How well do first-principles methods describe Dy2CoSi2 (C2/m)?

Volume. Calculations give 18.71 Å³/atom with r²SCAN and 18.78 Å³/atom with GGA-PBE. Measurements give 18.75 Å³/atom (diffraction).